Simulation summary

With r2SCAN+rVV10, we obtain for Ac$_3$AlSe$_6$ (space group No. 36) a net spin moment of 0.00 μB per atom.
With Boltzmann equation in r2SCAN+rVV10, with Al's mass set to 69.7, we obtain for Al$_4$GeSb$_2$Te (space group No. 121) (temperature: 300, mass of: Al, mass: 69.7) a relative coherence contribution to the lattice thermal conductivity at 300 K (BTE, r2SCAN, one element's mass changed) of 0.55 %, a four-phonon scattering fraction for heat-carrying modes at 300 K from the Boltzmann transport equation with r2SCAN and an altered atomic mass for one element of 11.1 %, a phonon mean free path at 50% cumulative lattice thermal conductivity at 300 K (BTE, r2SCAN, one element's mass changed) of 176.1 nm, a κ$_{ph}$,a (300 K, r2SCAN BTE, modified mass for one atomic species) of 17.72 W m⁻¹ K⁻¹, a phonon thermal conductivity along the b axis at T = 300 K from r²SCAN Boltzmann transport calculations with the mass of one atomic species modified of 17.72 W m⁻¹ K⁻¹ and a phonon thermal conductivity in the c direction at 300 K from the BTE with r2SCAN force constants and one element assigned a different mass of 16.85 W m⁻¹ K⁻¹.
Calculations on Ca$_3$Cu$_2$Al$_7$ (space group No. 166) with r2SCAN, with independent particles yield a k (film, λ = 365 nm) of 3.16 and an index of refraction of the film at 365 nm of 1.88.
Calculations on ferroelectric lithium tantalate with HSE06 yield a computed smallest direct gap of 5.46 eV and a bandgap calculated with spin–orbit coupling (SOC) of 5.31 eV. In experiments on it, the smallest direct gap is 4.9 eV (298 K) and the band gap is 4.7 eV.
With r2SCAN+rVV10, without spin-orbit coupling, over all directions, we obtain for SrY$_2$S$_4$ (space group No. 62) an electron effective mass of 0.57 m_0.
With r2SCAN+U, we obtain for GdTiTaO6 (space group P312) a mass density of 6.99 g/cc and an energy relative to competing phases of 41 meV/atom.
Calculations on Cu$_5$ZnP (space group No. 123) (start: PBEsol) with G0W0 from PBEsol yield a τ$_e$ at 2 eV (G₀W₀, PBEsol starting point) of 11.0 fs, an electron inelastic mean free path at 2 eV (G0W0 on top of PBEsol) of 9.4 nm, a PBEsol+G0W0 quasiparticle lifetime of holes 2 eV below the Fermi level of 12.8 fs, a hole inelastic mean free path at 2 eV (G0W0 on top of PBEsol) of 2.3 nm and an electron inelastic mean free path at 5 eV (G0W0 on top of PBEsol) of 3.0 nm.
Calculations on β-WB (space group Cmcm) with isotropic Eliashberg theory in r2SCAN yield a r2SCAN superconducting transition temperature from isotropic Eliashberg theory of 5.7 K. As measured, it has a superconducting temperature of 2.8 K (by magnetic measurements).
Calculations on HfGeTe3 (space group Pnma) with r2SCAN yield a volume per atom of 33.5 Å^3/atom.
Calculations on CaTm$_2$O$_4$ (space group No. 62) with HSE06 (remark: without LO-TO splitting) yield a highest-frequency Γ mode without LO–TO splitting of 669 cm⁻¹.
With r2SCAN, we obtain for Zr$_2$Se$_2$S (space group No. 12) a net spin moment of 0.00 μB per atom.
Calculations on Al2Sn4O11 (space group P-1) with r2SCAN+rVV10 yield a lattice thermal conductivity along the a axis at 300 K from the Boltzmann transport equation with r2SCAN of 16.22 W m⁻¹ K⁻¹, a lattice thermal conductivity along the b axis at 300 K (BTE, r2SCAN) of 14.74 W m⁻¹ K⁻¹, a κ$_{ph}$ ∥ c (300 K, BTE, r2SCAN) of 11.78 W m⁻¹ K⁻¹, a phonon mean-free-path at a normalised accumulated thermal conductivity of 0.5 at 300 K (Peierls–Boltzmann equation, r²SCAN) of 61.3 nm, an average lattice thermal conductivity κ$_L$ at 300 K without isotope scattering (Boltzmann transport equation, r2SCAN) of 14.45 W m⁻¹ K⁻¹ and a Γ$_{4ph}$/Γ$_{total}$ of heat-carrying phonons at 300 K (r2SCAN, BTE) of 4.0 %.
Calculations on Sr$_3$Ga$_2$O$_6$ (space group No. 139) with ensemble Monte Carlo (on r2SCAN's valleys corrected by HSE06) yield a Monte Carlo electron mobility along the field of 100 cm²/Vs, an average carrier energy for electrons under a 300 kV/cm applied field of 0.079 eV, an average electron velocity over the first 50 nm at 300 kV/cm of 1.31 10⁷ cm/s and an electron drift velocity v$_d$ at E = 300 kV/cm of 1.35 10⁷ cm/s.
Calculations on N-niobium(V) oxide with r2SCANh yield a computed band gap of 2.96 eV. In experiments on Nb2O5 (U3O8 type), the band gap is 3.3 eV.
With r2SCAN, we obtain for the (100) surface of AgAsO2 (space group C2) a γ$_{surf}$ of 0.36 J m⁻².
Calculations on Mo$_3$Cr$_2$MnB$_4$ (space group No. 6) with r2SCAN yield a reflectance at a wavelength of 58.4 nm from time-dependent density functional theory of 33.0 %, a reflectance at a wavelength of 30.4 nm from time-dependent density functional theory of 1.4 %, a 1/α at 58.4 nm (TDDFT) of 6.0 nm and a 1/α at 30.4 nm (TDDFT) of 10.5 nm.